Computed values

We ran r2SCAN+rVV10 on a substitutionally disordered alloy of MoxNb1−xSe2 (x = 0.75) [P63/mmc] and found that its mean atomic volume is 20.9 Å3/atom.
When Ti6Sr2O13 (C2/m) is measured, the volume is 12.38 Å³/atom (diffraction). When Ti6Sr2O13 [C2/m] is calculated with r2SCAN+U, the mean atomic volume is 12.4 Å3/atom.
Experiment gives C20H14N2O2 (P-1) a volume of 9.74 Å³/atom (293 K, diffraction). We ran r2SCAN+rVV10 on C20H14N2O2 [P-1] and found that its mean atomic volume is 9.2 Å3/atom.
We ran DFT-r2SCAN on a substitutionally disordered alloy of ZnxMg1−xGeO3 (x = 0.375) [R-3] and found that its mean atomic volume is 9.8 Å3/atom.